| formula | space group | system | method | remark | result | experiment |
|---|---|---|---|---|---|---|
| BN | No. 216 | - | GW (G₀W₀@PBE) | - | calculated band gap 6.11 eV | band gap 6.4 eV (cubic) |
| HfNb2CN2 | No. 139 | - | PBEsol | - | resistivity times mean free path, ρλ (along c) 6.166 10⁻¹⁶ Ω m² | - |
| HfSiCSn | No. 156 | constrained to the GeSiCSn lattice | LDA | - | density of states within about 0.4 eV of the Fermi level 0.450 states/eV per atom | - |
| CdI2-type MgCl2 | - | - | PBE+D3(BJ) | - | calculated smallest direct gap 5.568 eV | MgCl2 (R-3m): band gap 7.5 eV (estimated from Cl K X-ray emission and absorption spectra) |
| fcc Ti | - | - | SevenNet-l3i5 (machine-learned potential) | - | shear modulus (Hill average) 8.15 GPa; Young's modulus (Hill average) 23.85 GPa; elastic constant C11 114.4 GPa; elastic constant C12 108.9 GPa; elastic constant C44 16.14 GPa | Ti (alpha, P63/mmc): Young's modulus 105 GPa (polycrystal); Ti (phase not stated): shear modulus 44 GPa (298 K, from measured Young's modulus and Poisson's ratio, impulse excitation) |
| Pb3CdSe4 | C2/m | +1.5% biaxial strain in the (100) plane | PBE0@PBE | - | calculated band gap 1.76 eV | - |
| ordered V3Ge0.5Si0.5 | No. 200 | uniaxially strained by +2.4% along [001], zero transverse strain | PBE | - | density of states within about 0.2 eV of the Fermi level 1.406 states/eV per atom; uniaxial stress, positive in tension 6.218 GPa | - |
| molybdenum niobium selenide (MoNbSe4) | No. 187 | -1.6% biaxial strain parallel to (0001) | LDA | - | density of states within about 0.2 eV of the Fermi level 0.470 states/eV per atom | - |
| CdCs2Se2O6 | No. 166 | -0.75% biaxial strain parallel to (10-10) | PBE | - | calculated smallest direct gap 4.181 eV | - |
| barium strontium titanium oxide (BaSrTi2O6) | No. 123 | +3% [001] uniaxial strain | PBE | - | hole mass (harmonic mean over directions) 1.188 m_e | - |
| Fe4Co3Ni | Cmmm | +0.75% uniaxial strain along [010] | MEAM (force field) | - | energy relative to the unstrained cell 0.111 meV/atom; uniaxial stress, positive in tension 0.399 GPa | - |
| SnTiS2Se2 | No. 12 | - | PBE+D3(BJ) | - | lattice constant a 13.10 Å; lattice constant b 3.580 Å; lattice constant c 6.450 Å; density 4.853 g/cm³; mean distance to the nearest neighbour 2.529 Å; β of the conventional cell 118.4 ° | - |
| WSSe | No. 187 | -1% biaxial strain parallel to (0001) | rev-vdW-DF2 | - | calculated smallest direct gap 1.119 eV | WSSe (alloy, P63/mmc): optical gap 1.77 eV (1 layer, micro-photoluminescence peak) |
| Fe2Co4InAl | R-3m | +1.2% biaxial strain in the (0001) plane | PBE | - | volume 12.7 Å³ per atom | - |
| hafnium tantalum niobium oxide (HfTa2NbO8) | No. 44 | -2% [010] uniaxial strain | MACE-MPA-0 (machine-learned potential) | - | volume 12.2 Å³ per atom | - |
| MoWS2Te2 | No. 187 | applied [11-20]–[1-100] shear of +5.4% | rev-vdW-DF2 | - | mean distance to the nearest neighbour 2.564 Å; shortest distance from S to its first shell of neighbours 2.427 Å; longest distance from S to its first shell of neighbours 2.478 Å | - |
| hafnium cobalt palladium silicide (HfCo2PdSi4) | No. 6 | - | PBE | - | density of states within about 0.2 eV of the Fermi level 0.452 states/eV per atom | - |
| AgLiTa2S6 | Cmmm | at 6 GPa | LDA | - | density of states within about 0.2 eV of the Fermi level 0.217 states/eV per atom | - |
| AlBNSb | No. 8 | -0.75% [010] uniaxial strain | PBEsol | - | density of states within about 0.2 eV of the Fermi level 0.286 states/eV per atom | - |
| GeSiO4 | Cmmm | -1.6% uniaxial strain along [100] | GW (G₀W₀@PBE) | - | calculated band gap 5.67 eV | - |
| HfNF | No. 216 | - | PBEsol | - | lowest optical phonon at the zone centre (negative if imaginary) 256.2 cm⁻¹; mean electronic relative permittivity 6.068; long-wavelength refractive index (mean over directions) 2.463; birefringence (extraordinary less ordinary index) 0.000 | - |
| MgGeO3 | No. 155 | -1.6% biaxial strain parallel to (11-20) | mBJ | - | mean electron effective mass 0.41 electron masses | - |
| lithium indium oxide (LiInO2) | No. 166 | - | PBEsol | - | bulk modulus 102 GPa | - |
| vanadium titanium niobium oxide (VTiNbO6) | No. 8 | - | HSE06 | - | largest spin moment on one atom 1.811 μB | - |
| ZrCo2Sn intermetallic | No. 225 | constrained to the TiCo2Sn lattice | PBEsol | - | bulk modulus 259 GPa | - |
| MoPt2-type Ni2V | - | +1.5% equibiaxial strain in (010), other strain components zero | PBEsol | - | mean distance to the nearest neighbour 2.510 Å; shortest distance from Ni to its first shell of neighbours 2.507 Å; longest distance from Ni to its first shell of neighbours 2.551 Å | - |
| HfSiSe | No. 129 | constrained to the HfSiS lattice | PBEsol | - | density of states within about 0.2 eV of the Fermi level 0.158 states/eV per atom | - |
| hafnium tantalum molybdenum carbide (HfTa2Mo2C5) | No. 12 | - | PBEsol | - | calculated band gap 0.00 eV | - |
| tin iodide (SnI2) | - | atomically thin sheet | PBE | - | lowest optical phonon at the zone centre (negative if imaginary) 56.61 cm⁻¹ | - |
| chromium selenide (CrSe2) | - | atomically thin sheet, uniaxially strained in-plane by +4%, normal to a shortest lattice vector | PBE | - | mean distance to the nearest neighbour 2.488 Å; height between the outermost atoms 2.942 Å; shortest distance from Se to its first shell of neighbours 2.488 Å; longest distance from Se to its first shell of neighbours 2.521 Å; transverse strain in the plane -1.463 % | - |
| HgCs2S2O6 | No. 166 | - | BLYP | without LO-TO splitting | highest zone-center phonon frequency 829 cm⁻¹ | - |
| molybdenum rhenium sulfide (Mo3ReS8) | No. 25 | +1.6% biaxial strain parallel to (010) | r2SCAN | - | calculated band gap 0.00 eV | - |